- ZrI2 [P63/mmc]: G0W0 from r2SCAN electron energy at the onset of rapid impact ionization from G0W0 2.7 eV, theoretical G0W0 band gap used for the impact ionization rates 0.75 eV, onset energy of fast impact ionization for holes (G0W0) 4.6 eV, G0W0 electron lifetime at 15 eV above the CBM 0.49 fs [experimental value: ZrI2 (α (β-MoTe2 type), P21/m): band gap = 0.1 eV (approximate, electrical)]
- Ba2PbTiO6 [Fm-3m]: G0W0 from r2SCAN electron energy at the onset of rapid impact ionization from G0W0 10.3 eV, theoretical G0W0 band gap used for the impact ionization rates 3.19 eV, onset energy of fast impact ionization for holes (G0W0) 7.1 eV, G0W0 electron lifetime at 15 eV above the CBM 1.33 fs
- TiBr2 [P63/mmc]: G0W0 from r2SCAN electron energy at the onset of rapid impact ionization from G0W0 2.3 eV, onset energy of fast impact ionization for holes (G0W0) 4.4 eV, G0W0 electron lifetime at 15 eV above the CBM 0.42 fs, theoretical G0W0 band gap used for the impact ionization rates 1.00 eV
- orthorhombic dicalcium silicide [Pnma]: G0W0 from r2SCAN electron energy at the onset of rapid impact ionization from G0W0 3.3 eV, onset energy of fast impact ionization for holes (G0W0) 2.4 eV, G0W0 electron lifetime at 15 eV above the CBM 0.24 fs, theoretical G0W0 band gap used for the impact ionization rates 0.90 eV [experimental value: band gap = 0.9 eV (298 K, from conductivity slope or optical absorption edge, not stated which)]
- Cs4HgCdSn2 [C2/m]: G0W0 from r2SCAN electron energy at the onset of rapid impact ionization from G0W0 2.5 eV, onset energy of fast impact ionization for holes (G0W0) 1.3 eV, G0W0 electron lifetime at 15 eV above the CBM 0.52 fs, theoretical G0W0 band gap used for the impact ionization rates 0.71 eV
- tetragonal ordered PbZr₀.₅Ti₀.₅O₃ [P4mm]: G0W0 from r2SCAN electron energy at the onset of rapid impact ionization from G0W0 7.6 eV, theoretical G0W0 band gap used for the impact ionization rates 3.77 eV, onset energy of fast impact ionization for holes (G0W0) 6.3 eV, G0W0 electron lifetime at 15 eV above the CBM 0.74 fs
- LiGaO2 [I-42d]: G0W0 from r2SCAN electron energy at the onset of rapid impact ionization from G0W0 12.9 eV, theoretical G0W0 band gap used for the impact ionization rates 6.15 eV, G0W0 electron lifetime at 15 eV above the CBM 4.73 fs [experimental value: LiGaO2 (Pna21): band gap = 5.6 eV (powder, optical band gap)]
- trigonal In1 Se3 Zr1 [P3̄m1]: G0W0 from r2SCAN electron energy at the onset of rapid impact ionization from G0W0 5.5 eV, theoretical G0W0 band gap used for the impact ionization rates 1.27 eV, onset energy of fast impact ionization for holes (G0W0) 3.6 eV, G0W0 electron lifetime at 15 eV above the CBM 0.54 fs
- orthorhombic In1 Mg2 N4 P1 [Pmn2₁]: G0W0 from r2SCAN electron energy at the onset of rapid impact ionization from G0W0 9.9 eV, theoretical G0W0 band gap used for the impact ionization rates 3.70 eV, onset energy of fast impact ionization for holes (G0W0) 7.1 eV, G0W0 electron lifetime at 15 eV above the CBM 1.45 fs
- tetragonal F2 H4 Mg1 Sr2 [I4/mmm]: G0W0 from r2SCAN electron energy at the onset of rapid impact ionization from G0W0 9.1 eV, theoretical G0W0 band gap used for the impact ionization rates 2.50 eV, onset energy of fast impact ionization for holes (G0W0) 16.5 eV, G0W0 electron lifetime at 15 eV above the CBM 1.09 fs
- tetragonal K1 Sc1 Si1 [P4/nmm]: G0W0 from r2SCAN electron energy at the onset of rapid impact ionization from G0W0 3 eV, theoretical G0W0 band gap used for the impact ionization rates 1.43 eV, onset energy of fast impact ionization for holes (G0W0) 1.8 eV, G0W0 electron lifetime at 15 eV above the CBM 0.29 fs
- orthorhombic Au1 Li2 O4 P1 [Pmn2₁]: G0W0 from r2SCAN electron energy at the onset of rapid impact ionization from G0W0 11.4 eV, theoretical G0W0 band gap used for the impact ionization rates 4.91 eV, onset energy of fast impact ionization for holes (G0W0) 9.4 eV, G0W0 electron lifetime at 15 eV above the CBM 2.48 fs